First-principles data

* MoBe4N4 (space group P63mc), start: r²SCAN: G₀W₀@r2SCAN lowest direct r2SCAN+G0W0 bandgap 2.34 eV, difference between the direct and fundamental band gaps (G0W0 from r2SCAN) 0.08 eV
* SnNb2Ti4B10S2 (space group P-6m2): r²SCAN calculated density 5.07 g/cm^3, decomposition energy (negative if stable) 57 meV/atom, E_coh 6.39 eV/atom, density of states at the Fermi level 0.16 per eV per atom
* La3Si2O (space group C2/c), (101) surface: r²SCAN workfunction 3.0 eV
* Ir2HgSe4 (space group P2/m): r²SCAN E_form -0.3 eV/atom
* W7Hf (space group C2/m): r²SCAN bulk modulus B_0 282 GPa
* TiFeLiO4 (space group Pnma): r2SCAN+U net magnetization 0.0 μB per atom [lab value: TiFeLiO4 (spinel, Fd-3m): saturation moment per atom = 0.02 μB (quenched from 1000 °C)]
* InBr (space group Cmcm): r2SCAN+rVV10 net magnetization 0.0 μB per atom
* MgBa2S3 (space group Pnma), (001)-oriented surface: r2SCAN+rVV10 γ_surf 0.6 J/m²
* LiCu3N (space group Pm-3m): r²SCAN shear modulus of elasticity 50 GPa, elastic modulus 132 GPa
* AgKCO3 (space group Ibca): r²SCAN (remark: no self-trapped carrier was found) self-trapping energy for holes 0.00 eV
* MgRbBO3 (space group P213): r²SCAN atomic volume 14 Å³/atom
* C15 Ir2Sr: r²SCAN bulk modulus B_0 160 GPa [lab value: bulk modulus = 148.7 GPa (cubic Laves phase C15 (MgCu2 type))]
* RhZnO3 (space group C2/m): r²SCAN bulk modulus B_0 157 GPa
* TaZr2CN2 (space group I4/mmm): r²SCAN calculated energy band gap 0.0 eV
* W2NbSe2S3Cl (space group Pm): HSE06+D3 E_form -1.0 eV/atom
* HgSnBi2 (space group Pmmn): r2SCAN+rVV10 calculated density 10.53 g/cm^3, decomposition energy (negative if stable) 95 meV/atom, E_coh 2.23 eV/atom, density of states at the Fermi level 0.43 per eV per atom
* Mg7Si6PoF42 (space group R-3): r²SCAN atomic volume 12 Å³/atom
* Mg2Cu3Be (space group P4332), (210) surface: r²SCAN γ_surf 1.6 J/m²
* CdZnTe2 (space group R3m), interstitial H: r2SCAN+rVV10, against HSE06's band edges donor energy level below the bottom of the conduction band 0.84 eV, acceptor transition level relative to the valence band maximum 0.85 eV, ionisation energy of the defect's deepest level with respect to the closer band edge 0.84 eV, formation energy of H_i⁺ at the VBM 1.27 eV
* Nb12NaC9S6 (space group P-31m): r²SCAN shear modulus of elasticity 58 GPa, elastic modulus 145 GPa
* penroseite (NiSe2): r²SCAN E_form -0.3 eV/atom [lab value: formation enthalpy = -108.78 kJ/mol]
* Au5Pt9GeB2 (space group P31m): LDA calculated density 18.92 g/cm^3, decomposition energy (negative if stable) 71 meV/atom, density of states at the Fermi level 0.42 per eV per atom
* Hf2BTe2 (space group P-3m1), spin-unpolarized: r2SCAN+rVV10 calculated energy band gap 0.0 eV
* BaSrI4 (space group P2/m): r2SCAN+rVV10 shear modulus of elasticity 5 GPa, elastic modulus 14 GPa